Computed values

Within WC, LaVO2S [P4/mmm] (remark: not the ground state; doubtful: it includes the strain energy of another functional's geometry) is found to have a formation energy from the elements of -2.37 eV atom⁻¹.

Within EAM (force field), intermetallic FeCo3 [Pmmm] (uniaxial [010] strain of -1%) is found to have a mean atomic volume of 11.2 Å3/atom.

Mo2S5Se3W2 [P3m1] (ε_biax = +2.4% in the (0001) plane) was studied in PET-MAD-S 1.6+D3(BJ) (machine-learned potential) (remark: without LO-TO splitting), where its highest phonon wavenumber at q = 0 (without LO–TO splitting) equals 419 cm⁻¹.

Within r2SCAN meta-GGA, K6Si2O7 [P21/c] (at 8 GPa) is found to have a mean atomic volume of 15.0 Å3/atom. As measured, K6Si2O7 (P21/c) at ambient pressure has a volume of 17.05 Å³/atom (diffraction).

scandium gallium nitride (ScGaN2) [P4/mmm] was studied in DFT (PBEsol), where its elastic constant C44 equals 154.5 GPa.

Within r²SCAN+rVV10, CN3Nb2V2 [Imm2] (uniaxial [001] strain of +3%) is found to have a calculated band-gap energy of 0.00 eV.

hexagonal lanthanum oxysulfide [P-3m1] (ε_biax = +1.2% in the (11-20) plane) was studied in optB88-vdW (remark: doubtful: the differences between the cells may be largely numerical noise or rounding; without LO-TO splitting), where its highest phonon wavenumber at q = 0 (without LO–TO splitting) equals 404 cm⁻¹.

Within PET-OMAD-S (machine-learned potential), GeSi2O6 [C222] (-2.25% uniaxial strain along [001], other dimensions held) is found to have an E_strained − E_unstrained of 3.754 meV/atom and a uniaxial tensile stress (negative in compression) of -3.647 GPa.

A two-dimensional structure of SSeW was studied in vdW-DF-C09 (remark: doubtful), where its electron affinity equals 3.74 eV.

magnesium cadmium zinc oxide (MgCdZnO3) [P3m1] (ε_biax = +0.5% in the (0001) plane) was studied in r2SCAN meta-GGA, where its E_strained − E_unstrained equals 0.311 meV/atom and its half-trace of the in-plane stress tensor (compression negative) equals 0.747 GPa.

S3SeTi2 [P3m1] (at the lattice parameters of Hf2S3Se) was studied in PBE+D3(BJ), where its average nearest-neighbor distance equals 2.491 Å and its average of the 6 shortest interatomic distances from the Ti site equals 2.506 Å.

Ge7Si5 [C2] was studied in r2SCAN meta-GGA, where its formation energy from the elements equals 0.21 eV atom⁻¹.

A two-dimensional structure of Al2SSe was studied in DFT-LDA, where its lowest optical phonon frequency at Γ (imaginary shown as negative) equals 70.23 cm⁻¹.

Within DFT (PBEsol), CdSbS2Br [C2/m] is found to have a mean atomic volume of 23.9 Å3/atom. When CdSbS2Br (C2/m) is measured, the volume is 24.56 Å³/atom (293 K, diffraction).

Within GLLB-SC, Ruddlesden-Popper strontium orthotitanate (remark: doubtful) is found to have a m_e* of 0.79 m_0.

Within DFT-LDA, 2H-GeSi (uniaxial strain ∥ [1-100]: +2%, transverse dimensions constant) is found to have a calculated band-gap energy of 0.23 eV. Measurements on Si0.5Ge0.5 (alloy, amorphous) find an optical gap of 1.45 eV (film, hydrogenated a-Si,Ge:H, about 50 at.% Ge, glow discharge, Tauc plot).